First-principles data

With HSE06, we obtain for Zn₆CdO₇ (R3m) a theoretical lowest direct bandgap of 1.653 eV.
With HISS, we obtain for lithium orthothiophosphate (Li₃PS₄) (I4̄2m) a theoretical lowest direct bandgap of 4.648 eV.
Calculations on Hg8S7Se (P3m1) with HSE12+SOC yield a theoretical lowest direct bandgap of 0.216 eV.
With DSH, we obtain for AlGaScN₃ (P3m1) a theoretical lowest direct bandgap of 3.605 eV.
Experiment gives BP (F-43m) a smallest direct gap of 4.25 eV (film, photo- and electroreflectance). Calculations on wurtzite boron phosphide (biaxially strained by -2% in the (0001) plane) with LDA yield a theoretical lowest direct bandgap of 2.800 eV.
Calculations on LaBN2 (R-3m) (-2.25% biaxial strain in the (10-10) plane) with M08-HX yield a theoretical lowest direct bandgap of 6.601 eV.
With DD-RSH-CAM, we obtain for SnCdGe₂O₆ (R3) a theoretical lowest direct bandgap of 3.577 eV.
Calculations on NbLa₂LiO₆ (P2₁/c) with HSE06 yield a theoretical lowest direct bandgap of 5.232 eV.